Q: What does r2SCAN+U give for monoclinic Zn5Ni24CrO30 [C2/m]?
A: The volume is 9.3 Å³ per atom.

Task: estimate the HSE06 hybrid DFT result for orthorhombic GeSCl2 [Pna2_1].
Answer: volume 36.2 Å³ per atom

Task: estimate the r2SCAN+rVV10 result for CdS [P42/mnm].
Answer: volume 26.3 Å³ per atom
Measurements on CdS (F-43m) find a volume of 24.81 Å³/atom (diffraction).

Q: What does r2SCAN meta-GGA give for monoclinic Gd7Cu16ZnO32 [P2]?
A: The volume is 10.9 Å³ per atom.

Q: What does r2SCAN+D4 give for trigonal Li3Ag14IBr18 [P31m]?
A: The volume is 28.4 Å³ per atom.

Task: estimate the r2SCAN meta-GGA result for LiCo2O4 spinel.
Answer: volume 8.9 Å³ per atom

Task: estimate the r2SCAN meta-GGA result for tetragonal Fe10GaAl5 [I422].
Answer: volume 12.6 Å³ per atom

Task: estimate the r2SCAN+U result for triclinic Mo3(P2O7)2 [P-1].
Answer: volume 13.0 Å³ per atom

Q: What does HSE06 hybrid DFT give for CaSiN2 [Pca21]?
A: The volume is 12.2 Å³ per atom.
In the lab, CaSiN2 (Pbca) shows a volume of 12.11 Å³/atom (150 K, diffraction).

Q: What does r2SCAN meta-GGA give for cubic Fe3Co4Si [Im-3m]?
A: The volume is 11.2 Å³ per atom.

Q: What does r2SCAN+rVV10 give for orthorhombic La2SnBi [Cmcm]?
A: The volume is 34.3 Å³ per atom.

Task: estimate the r2SCAN meta-GGA result for TiTaWC3 [Cmcm].
Answer: volume 10.4 Å³ per atom

Q: What does r2SCAN meta-GGA give for orthorhombic Zr2Ge3Te [Cmcm]?
A: The volume is 21.1 Å³ per atom.

Task: estimate the r2SCAN meta-GGA result for hexagonal AlW3N6 [P6_3/mcm].
Answer: volume 9.6 Å³ per atom

Task: estimate the r2SCAN meta-GGA result for Zr5TaC6 [P-3m1].
Answer: volume 12.7 Å³ per atom

Task: estimate the r2SCAN+rVV10 result for tetragonal Tl3ZnCl5 [I4/mcm].
Answer: volume 27.2 Å³ per atom